Formula & Space group & Theory & Result & measured \\
\hline
InSr$_{3}$N$_{3}$ & P6$_{3}$/m & HSE06 hybrid DFT & calculated E$_{g}$ (direct) 1.32 eV; calculated SOC-corrected band gap 1.17 eV & - \\
PdFr$_{2}$Po$_{2}$ & Immm & HSE06 hybrid DFT & calculated E$_{g}$ (direct) 1.53 eV; calculated SOC-corrected band gap 0.22 eV; calculated smallest same-k valence-to-conduction gap with SOC 0.88 eV & - \\
PaMg$_{3}$Li$_{2}$Se$_{6}$ & C2/m & HSE06 hybrid DFT & calculated E$_{g}$ (direct) 2.68 eV & - \\
lithium hexafluoroaluminate (Li$_{3}$AlF$_{6}$) & C2/c & HSE06 hybrid DFT & calculated E$_{g}$ (direct) 10.45 eV; calculated SOC-corrected band gap 10.45 eV & - \\
Cr$_{4}$MnZnTe$_{8}$ & F-43m & HSE06 hybrid DFT & calculated E$_{g}$ (direct) 1.05 eV & - \\
MnSbS$_{2}$Br & C2/m & HSE06 hybrid DFT & calculated E$_{g}$ (direct) 2.42 eV; calculated SOC-corrected band gap 2.20 eV & - \\
Co3(P2O7)2 & P-1 & HSE06 hybrid DFT & calculated E$_{g}$ (direct) 1.86 eV & - \\
V$_{2}$FeAgO$_{7}$ & P-1 & HSE06 hybrid DFT & calculated E$_{g}$ (direct) 2.71 eV & - \\
OsNaKCl$_{6}$ & P312 & HSE06 hybrid DFT & calculated E$_{g}$ (direct) 1.64 eV & - \\
Al$_{3}$LaSrO$_{7}$ & Cmm2 & HSE06 hybrid DFT & calculated E$_{g}$ (direct) 6.27 eV; calculated SOC-corrected band gap 6.09 eV & - \\
WTlNaCl$_{6}$ & P-31c & HSE06 hybrid DFT & calculated E$_{g}$ (direct) 1.50 eV & - \\
BaGe2 & Pnma & HSE06 hybrid DFT & calculated E$_{g}$ (direct) 1.11 eV; calculated SOC-corrected band gap 0.99 eV & band gap = 1.0 eV (orthorhombic) \\
SrAg2Se2 & P-3m1 & HSE06 hybrid DFT & calculated E$_{g}$ (direct) 1.50 eV; calculated SOC-corrected band gap 1.40 eV & - \\
CrMg$_{2}$I$_{6}$ & C2/m & HSE06 hybrid DFT & calculated E$_{g}$ (direct) 2.46 eV; calculated SOC-corrected band gap 2.35 eV & - \\
fergusonite YNbO4 & C2/c & GW (G0W0@r2SCAN) & calculated E$_{g}$ (direct) 5.89 eV; QP renormalization factor Z$_{VBM}$ 0.77; QP renormalization factor Z$_{CBM}$ 0.81; calculated SOC-corrected band gap 5.76 eV; calculated smallest same-k valence-to-conduction gap with SOC 5.89 eV & band gap = 4.1 eV, band gap = 4.1 eV (powder, absorption edge and luminescence excitation) \\
IrGdBr$_{6}$ & C2 & HSE06 hybrid DFT & calculated E$_{g}$ (direct) 3.19 eV; calculated SOC-corrected band gap 2.95 eV & - \\
Ag$_{7}$CsS$_{4}$ & P4/n & HSE06 hybrid DFT & calculated E$_{g}$ (direct) 1.35 eV; calculated SOC-corrected band gap 1.35 eV & - \\
NpH2Cl8 & C2/m & HSE06 hybrid DFT & calculated E$_{g}$ (direct) 2.42 eV & - \\
rhombohedral TaBiBa$_{2}$O$_{6}$ & - & HSE06 hybrid DFT & calculated E$_{g}$ (direct) 3.65 eV; calculated SOC-corrected band gap 2.98 eV; calculated smallest same-k valence-to-conduction gap with SOC 3.01 eV & TaBiBa2O6 (R-3): band gap = 3.2 eV (film, 40 nm, optical absorption) \\
Na3B5O8S & P21/c & r2SCAN meta-GGA & calculated E$_{g}$ (direct) 4.57 eV & - \\
Tl3CeU2Se6 & C2/m & HSE06 hybrid DFT & calculated E$_{g}$ (direct) 1.43 eV & - \\
Ni2CoNpO8 & Cmmm & HSE06 hybrid DFT & calculated E$_{g}$ (direct) 1.21 eV & - \\
CdTlRbSe$_{2}$ & C2/m & HSE06 hybrid DFT & calculated E$_{g}$ (direct) 2.35 eV; calculated SOC-corrected band gap 1.88 eV; calculated smallest same-k valence-to-conduction gap with SOC 2.22 eV & - \\
PbS$_{3}$ & P2$_{1}$/m & HSE06 hybrid DFT & calculated E$_{g}$ (direct) 0.69 eV; calculated SOC-corrected band gap 0.60 eV; calculated smallest same-k valence-to-conduction gap with SOC 0.70 eV & - \\
Yb(BH4)2 & Fddd & r2SCAN meta-GGA & calculated E$_{g}$ (direct) 0.61 eV; calculated SOC-corrected band gap 0.16 eV & - \\
C$_{12}$H$_{6}$Cl$_{4}$ & C2/c & r2SCAN+rVV10 & calculated E$_{g}$ (direct) 3.22 eV & - \\
Sc4OsCl4 & C2/c & HSE06 hybrid DFT & calculated E$_{g}$ (direct) 1.46 eV; calculated SOC-corrected band gap 1.30 eV; calculated smallest same-k valence-to-conduction gap with SOC 1.34 eV & - \\
C$_{12}$H$_{22}$N$_{4}$O$_{10}$ & P-1 & r2SCAN+rVV10 & calculated E$_{g}$ (direct) 4.75 eV & - \\
LuBaF$_{5}$ & C2/c & r2SCAN meta-GGA & calculated E$_{g}$ (direct) 7.71 eV & - \\
V$_{4}$Cs$_{2}$O$_{9}$ & P4$_{2}$/m & HSE06 hybrid DFT & calculated E$_{g}$ (direct) 3.80 eV & - \\
MgMo2O7 & P21 & HSE06 hybrid DFT & calculated E$_{g}$ (direct) 5.17 eV; calculated SOC-corrected band gap 5.12 eV & - \\
TcZnF$_{6}$ & P-31c & HSE06 hybrid DFT & calculated E$_{g}$ (direct) 4.43 eV & - \\